Crystal; Space group; System; Theory; Remark; Result; observed
Co₃Pt₂PdNi₂; Pmmm, #47; -; optB88-vdW; -; net magnetic moment μ 0.99 μB/atom; -
Na₂AuCoO₄; Pm, #6; pressurized to 4 GPa; DFT-PBEsol; -; maximum site-projected spin moment 1.474 μB; -
Sn₂GeSe₆; R-3, #148; -; rev-vdW-DF2; -; atomic volume 25.1 Å^3/atom; -
MgZnC; P4222; -; DFT-HSE06; -; heat of formation 0.42 eV per atom; -
Ti₂NbCu₆Al₃; P4/mmm, #123; -1.5% (001) biaxial strain; PBEsol+DMFT; -; "largest local d moment surviving at long times in the paramagnet 0.414 μB; maximum equal-time d-shell moment 1.756 μB; mass enhancement factor 1.300"; -
In3SiSn4; Cmmm; -; PET-OMAD-S (machine-learned potential); doubtful; heat of formation 0.08 eV per atom; -
Ta₂AuNiCu₂In₂; P-4m2, #115; -; AM05; -; electronic density of states near the Fermi level (within about 0.2 eV) 0.548 states/eV per atom; -
BaSrRhSi; R3m, #160; -; DFT-r2SCAN; -; atomic volume 33.7 Å^3/atom; -
K₂HfRuO₆; Fm-3m, #225; -; DFT-PBEsol; doubtful; "aggregate compressional wave velocity V_P 7.285 km s⁻¹; v_t (polycrystal) 4.213 km s⁻¹; Debye temperature from elastic wave velocities 600.3 K"; -
TaNi₇; Fm-3m, #225; -; DFT-PBEsol; -; "electronic density of states near the Fermi level (within about 0.2 eV) 1.238 states/eV per atom; spin polarization near E_F -30.61 %; maximum site-projected spin moment 0.436 μB"; -
ordered VReS₁.₅Te₂.₅; P3m1, #156; -; rVV10; doubtful; maximum site-projected spin moment 0.882 μB; -
CFN; Imm2; at 3 GPa; rSCAN; -; m_h* (harmonic average over directions) 2.423 mₑ; -
BaCa3Mg4Bi4H4; I4mm; -; TASK; -; average electron effective mass 0.37 mₑ; -
Pt₃Cu₂; R-3m, #166; -; PET-OMAD-S (machine-learned potential); -; "polycrystalline shear modulus in the Voigt-Reuss-Hill approximation 77.74 GPa; E_Hill 208.6 GPa; second-order elastic constant C11 381.9 GPa; second-order elastic constant C12 163.6 GPa; second-order elastic constant C13 142.7 GPa; second-order elastic constant C33 326.9 GPa"; -
Fr₂TiH₆; P-3m1, #164; at the lattice parameters of Fr₂HfH₆; RS-DDH; -; theoretical electronic band gap 3.85 eV; -
ordered BaMg₀.₅Cd₀.₅As₂; I-4m2, #119; -; WC; -; theoretical electronic band gap 0.00 eV; -
C₁₂H₈AgN₅O₃; C2, #5; pressurized to 3 GPa; SOGGA11; doubtful; m_h* (harmonic average over directions) 4.421 mₑ; -
ErZrCo2; Fm-3m; +3% biaxial strain in the (110) plane, other dimensions held; DFT-r2SCAN; -; net magnetic moment μ 1.07 μB/atom; -
ordered K₂PtTe₁.₅Se₀.₅; Cm, #8; -0.8% (100) biaxial strain; DFT-PBEsol; -; atomic volume 30.3 Å^3/atom; -
Cs₂SnClBr₅; I4mm, #107; -; DFT-PBEsol; -; heat of formation -1.46 eV per atom; -
BiO2; C2/c; -; GW (G0W0 from r2SCAN); -; theoretical E_g^dir 2.370 eV; band gap = 2.0 eV (powder)
Nb₄CrMoB₄; P4/m, #83; -; PET-OMat-S (machine-learned potential); -; lowest zone-center optical phonon frequency (negative if imaginary) 157.8 cm^-1; -
AuFeClBr₃; P1, #1; -; r2SCAN+D3(BJ); -; net magnetic moment μ 0.00 μB/atom; -
CuMo₈; I4/mmm, #139; +1% [110] uniaxial strain; DFT-HSE06; -; atomic volume 15.2 Å^3/atom; -